PET-MAD-S 1.6 (machine-learned potential) predicts that Pb2CaCl6 (space group I4/mmm) has an E$_f$ of -1.69 eV per atom.

As measured, CuAu3 (Pm-3m) has a volume of 17.07 Å³/atom (diffraction). DFT-PBEsol gives CuAu3 (space group Pm-3m) a volume per atom of 15.9 Å³/atom.

revTPSS predicts that Si2GeSn (space group R3m) (+1% uniaxial strain along [0001]) has a DOS near E$_F$ (about ±0.2 eV) of 0.070 states/eV per atom.

DFT-PBE predicts that ordered In$_{0.25}$Ga$_{0.25}$Al$_{0.5}$As$_{0.5}$Sb$_{0.5}$ (space group Pm) (-2.4% biaxial strain parallel to (001)) has an energy relative to the unstrained structure of 11.38 meV atom⁻¹ and an average in-plane stress (tensile positive) of -2.705 GPa.

DFT-PBEsol gives GeSi4C (space group P3m1) (-2% biaxial strain in the (0001) plane) a unit-cell parameter a of 3.540 Å, a lattice parameter c of 9.145 Å, a volumetric mass density of 3.296 g/cm^3, a nearest-neighbor distance averaged over all atoms of 2.120 Å, a d$_{min}$(Si–first shell) of 1.904 Å and a d$_{max}$ from Si to its first coordination shell of 2.368 Å.

DFT-PBEsol predicts that Bi2Se (space group P-3m1) (-1.2% biaxial strain in the (10-10) plane) has a calculated bandgap of 0.00 eV.

In the lab, SiC (P63mc) shows a hole mass of 1 m_e (4H, density-of-states). DFT (LDA) gives 4H-SiC a reciprocal of the direction-averaged inverse hole effective mass of 0.623 mₑ.

DFT-PBEsol predicts that K$_2$ReCl$_3$Br$_3$ (space group R3m) (applied [0001]–[1$\bar{1}$00] shear of +1.5%) has a magnetic moment of 0.33 Bohr magnetons per atom.

DFT-PBE predicts that Pb$_2$ZrSnO$_6$ (space group Fm$\bar{3}$m) has a calculated smallest valence-to-conduction band gap at the same k-point of 2.456 eV.

DFT-PBE predicts that a sheet of VZrS2Se2 has a work function of 5.62 eV.

Measurements on Fe0.5Co0.5 (B2, Pm-3m) find an ordered moment of 3 μB (for Fe, ordered alloy, approximate value, polarised neutron diffraction). DFT-PBEsol gives CoFe (space group Cmmm) a DOS near E$_F$ (about ±0.2 eV) of 0.876 states/eV per atom, a spin polarization near E$_F$ of -64.01 % and a maximum spin magnetic moment on a single atom of 2.619 Bohr magnetons.

DFT (LDA) gives Ge3Si (space group R3m) (-1.5% biaxial strain in the (0001) plane) a volume per atom of 20.7 Å³/atom.

In experiments on MnBi (P63/mmc), the ordered moment is 3.5 μB (single crystal, for Mn, 300 K, single-crystal neutron diffraction). rSCAN gives low-temperature phase MnBi (space group P6$_3$/mmc) a DOS near E$_F$ (about ±0.2 eV) of 0.365 states/eV per atom, a mean carrier speed at the Fermi energy of 6.833 10⁵ m/s, a spin polarization near E$_F$ of 17.97 % and a maximum spin magnetic moment on a single atom of 4.050 Bohr magnetons.

r2SCAN+D3(BJ) gives ordered Mg$_{0.5}$Zn$_{0.5}$Se (space group P3m1) a reciprocal of the direction-averaged inverse hole effective mass of 0.424 mₑ.

DFT-r2SCAN gives ZrSiO$_4$ (space group I4$_1$/amd) a reciprocal of the direction-averaged inverse hole effective mass of 2.347 mₑ.

In experiments on unstrained Si2N2O (Cmc21), the volume is 11.70 Å³/atom (diffraction). DFT (LDA) predicts that Si2N2O (space group Cmc21) (-1% biaxial strain in the (001) plane) has a volume per atom of 11.5 Å³/atom.

DFT-PBEsol gives SrTiO3 (space group P63/mmc) (-1% uniaxial strain along [1-100]) a reciprocal of the direction-averaged inverse hole effective mass of 1.619 mₑ, an energy relative to the unstrained structure of 0.275 meV atom⁻¹ and a uniaxial stress σ (positive in tension) of -1.535 GPa.

DFT-PBEsol gives NbSnC$_2$ (space group P$\bar{4}$m2) an E$_f$ of 0.59 eV per atom.

DFT-HSE06 predicts that W$_2$TiVO$_8$ (space group Immm) (-1.2% biaxial strain parallel to (001)) (remark: not the ground state) has a calculated bandgap of 0.00 eV.

DFT-r2SCAN gives a free-standing 2D crystal of VReTe$_4$ a nearest-neighbor distance averaged over all atoms of 2.681 Å, a thickness excluding van der Waals radii of 3.517 Å, a unit-cell parameter a of 3.533 Å, a lattice constant b of 6.153 Å and an average of the 3 shortest interatomic distances from the Te site of 2.687 Å.

PBE+D3(BJ) predicts that WReS3Se (space group P3m1) has an E$_f$ of -0.57 eV per atom.

When unstrained SiO2 (P42/mnm) is measured, the optical gap is 8.75 eV (single crystal, 290 K, optical absorption threshold). HSE06@PBE gives SiO2 (space group P6322) (-0.75% biaxial strain in the (11-20) plane) a calculated smallest valence-to-conduction band gap at the same k-point of 7.314 eV.

DFT-r2SCAN predicts that NaFeNb$_2$O$_6$ (space group P4/mmm) (5 GPa) has a calculated bandgap of 0.00 eV.

MACE-MPA-0 (machine-learned potential) gives GaIn$_2$N$_2$As (space group P3m1) a bulk modulus of 87 GPa.

When Co0.5Mn0.5B (alloy, Pnma) is measured, the saturation moment per atom is 0.4245 μB (VSM). DFT-PBEsol gives MnCoB2 (space group Pmn21) a magnetic moment of 0.48 Bohr magnetons per atom.

PBE0@PBE predicts that MgIn$_2$S$_2$Se$_2$ (space group C2) has a calculated bandgap of 3.08 eV.

GW (G0W0@PBE) gives NaYAsBr (space group R3m) (at 8 GPa) a calculated bandgap of 2.30 eV.

vdW-DF-cx gives GePbO$_2$ (space group P4mm) a lowest optical-branch frequency at the BZ center (negative for an imaginary mode) of 92.49 cm⁻¹.

GLLB-SC predicts that cubic perovskite BaZrO$_3$ (6 GPa) (remark: doubtful) has a reciprocal of the direction-averaged inverse hole effective mass of 1.489 mₑ.

HSE06@PBE gives a free-standing 2D crystal of PbSn$_3$O$_4$ a calculated bandgap of 3.63 eV.

Experimentally, Ag3AsS3 (R3c) has a band gap of 2.0 eV (approximate). HSE06@PBE gives Ag3AsS3 (space group R3c) a calculated bandgap of 1.67 eV.

PET-OMAD-S (machine-learned potential) predicts that Li$_2$GeMoO$_6$ (space group R$\bar{3}$) (2 GPa) has a volume per atom of 9.4 Å³/atom.